Crystal & Symmetry & Case & Theory & Remark & Calculated energy band gap [eV] & measured \\
\hline
LaCo2Zn2 & I4/mmm & on the lattice of LaPt2Zn2 & r2SCAN & - & 0.0 & - \\
Pd2Se3 & R-3m & 1 GPa & r2SCAN & - & 0.0 & - \\
MoS2 & R-3m & lattice parameters set to NbS2 values & rVV10 & - & 0.0 & - \\
C15 LuNi2 & - & lattice parameters set to PuNi2 values & PBEsol+SOC & - & 0.0 & - \\
ScSeF & C2/m & lattice parameters set to InSeF values & HSE06+D3(BJ) & - & 3.0 & - \\
ReWCr10 & P-1 & +3% biaxial strain in the (001) plane, other dimensions held & HSE06 & - & 0.0 & - \\
NiAl3 & P63/mmc & - & rSCAN & - & 0.0 & NiAl3 (Pnma): band gap = 0 eV (metallic, no gap) \\
C4S6 & P21/c & (010) biaxial strain, ε = -2% & DD-RSH-CAM & - & 3.3 & - \\
Rb2MnF5 & P4/mmm & lattice parameters set to Cs2MnF5 values & rSCAN & - & 0.8 & - \\
Ge2Si11C & Imm2 & +1.6% biaxial strain in the (100) plane & PBEsol & - & 0.0 & - \\
NS & P21/c & - & DD-r2SCANH & - & 4.2 & - \\
Ni3B & I-42m & - & r2SCAN & - & 0.0 & Ni3B (Pnma): band gap = 0 eV (a metal, no gap) \\
Zr2RuGe2 & P4/mbm & uniaxial strain ε = -1% along [110] & r2SCAN & - & 0.0 & - \\
La2CrCo3P4 & P-4m2 & - & optB88-vdW & - & 0.0 & - \\
Ir7Co & Fm-3m & - & HSE03 & - & 0.0 & - \\
ScAlBr6 & Fm-3m & lattice parameters set to ScGaBr6 values & HSE06 & - & 2.5 & - \\
AgGaClBr3 & P1 & - & r2SCAN & - & 3.3 & - \\
Pb2GeO4 & I4/mmm & - & PBEsol & - & 1.2 & - \\
SnPb4S2Te3 & I4mm & -1.6% biaxial strain in the (001) plane & HSE06 & - & 0.2 & - \\
BaLiZnAl & R3m & - & GAM & - & 0.0 & - \\
Mg4Pb & P-3m1 & - & r2SCAN & - & 0.0 & - \\
CuBC4N4 & P-43m & (110) biaxial strain, ε = -2% & PBEsol+DMFT & - & 5.6 & - \\
Li14MnCuO9 & P3 & (0001) biaxial strain, ε = +1% & HSE06 & doubtful & 0.3 & - \\
ordered Zr0.5Ti0.5Pd & P4/mmm & (001) biaxial strain, ε = -1% & HSE03 & - & 0.0 & - \\
Pt & R-3m & +2% biaxial (0001) strain at constant perpendicular cell length & optB88-vdW & - & 0.0 & unstrained Pt (Fm-3m): band gap = 0 eV (a metal, no gap) \\
LuInO3 & R3c & - & HSE06 & - & 4.1 & - \\
Fe7Pt & Pmmm & - & PBEsol & - & 0.0 & - \\
AgTi7 & Fm-3m & - & rMS-RPBEl & - & 0.0 & - \\
Sc6Ru3Zn3BC2 & C2/m & - & N12 & - & 0.0 & - \\
AgCuHgGeS4 & Ama2 & - & N12 & - & 0.0 & - \\
Ag6SbPTe6 & R3m & - & r2SCAN & - & 0.6 & - \\
ordered GaTe0.25Se0.75 & Cm & uniaxial strain ε = +0.8% along [010] & PBEsol0 & - & 2.0 & - \\